[PBEsol] Sn2Pb4S3Se3 (Cm): calculated smallest valence-to-conduction band gap at the same k-point = 0.170 eV
[HSE06+D3(BJ)] C12H12O4 (C2/m), at 1.5 GPa: calculated smallest valence-to-conduction band gap at the same k-point = 6.037 eV
[PBEsol] rhombohedral double perovskite TaBiBa2O6, +1.2% shear strain between [1-100] and [0001]: calculated smallest valence-to-conduction band gap at the same k-point = 2.451 eV [lab value: TaBiBa2O6 (R-3): band gap = 3.2 eV (film, 40 nm, optical absorption)]
[N12] Ga3InP2Sb2 (Cmm2), +1.5% uniaxial strain along [100] (remark: doubtful: the gap is so narrow that the bands may be crossed or inverted): calculated smallest valence-to-conduction band gap at the same k-point = 0.066 eV
[HSE06] CdLi2SiS2Se2 (Cc), -1.5% biaxial strain in the (001) plane: calculated smallest valence-to-conduction band gap at the same k-point = 3.125 eV
[r2SCAN+D3(BJ)] hafnium disulfide (HfS2) (P6_3/mmc): calculated smallest valence-to-conduction band gap at the same k-point = 1.237 eV
[MS0] CdInGaGeN4 (I-4), -2% uniaxial strain along [100]: calculated smallest valence-to-conduction band gap at the same k-point = 0.803 eV
[HSE06] Cd5Zn3Cs2P2As4 (Fmm2): calculated smallest valence-to-conduction band gap at the same k-point = 0.877 eV
[PBEsol] CuBiSrS2Se (Cmcm): calculated smallest valence-to-conduction band gap at the same k-point = 1.318 eV
[HSE06] 6H-zinc sulfide, +2% biaxial strain in the (10-10) plane: calculated smallest valence-to-conduction band gap at the same k-point = 3.092 eV, strain energy Es = 5.946 meV per atom, average in-plane normal stress (+ tensile, − compressive) = 2.635 GPa [lab value: unstrained ZnS (6H, P63mc): band gap = 3.84 eV]
[HSE06] Ca4N2HCl (R-3m), on the lattice of Sr4N2HCl: calculated smallest valence-to-conduction band gap at the same k-point = 3.177 eV
[PBEsol] Au6CsFrSe4 (C2/m), +1.6% biaxial strain in the (010) plane: calculated smallest valence-to-conduction band gap at the same k-point = 1.591 eV